1. Sb2OSSe in C2/m: HSE06+D3 volume 22.8 Å³/atom
2. (11-20)-oriented Fe5Pt surface in R-3m, 3.9 Å thick film: DFT-HSE06 (remark: not the ground state) net moment 2.79 μB/atom
3. TiTa2Nb3Ge3 in R3: DFT-PBEsol (remark: doubtful: the cell and its end members may not have kept one structure) energy of mixing from TiNb5Ge3 and TiTa5Ge3 in the R3 structure -3.038 meV/atom
4. Ca3Ag6SnSi5 in Fmm2: DFT-r2SCAN volume 20.0 Å³/atom
5. Mg4Zr5 in I4/mmm: EAM (force field) lowest optical phonon at the zone centre (negative if imaginary) 118.6 cm⁻¹
6. Sn2Si5Ge7 in P1, As substituting for Ge (site 2 of 7), 1 in 14: DFT-HSE06 (remark: doubtful) substitution energy 0.55 eV
7. HfIn2 in P4/mmm, Ge substituting for In, 1 in 16: DFT-HSE06 density of states within about 0.4 eV of the Fermi level 0.547 states/eV per atom
8. (101)-oriented LaOBr surface in P4/nmm, 14.3 Å thick film: HSEsol computed band gap 4.10 eV; vs measured: bulk LaOBr (P4/nmm): band gap = 5.35 eV (powder, diffuse reflectance)
9. rocksalt CdS: r2SCAN+rVV10 median energy of the optical transitions 5.027 eV
10. (11-20)-oriented IrCo2Ag surface in R-3m, 5.3 Å thick film: DFT-r2SCAN work function 4.53 eV
11. (010)-oriented SrSbS2I surface in P21/m, 13.1 Å thick film: HISS computed band gap 2.85 eV
12. ZnCN2 in C2, calcium substituting for zinc, substituted fraction x = 1/8: DFT-PBEsol substitution energy -2.57 eV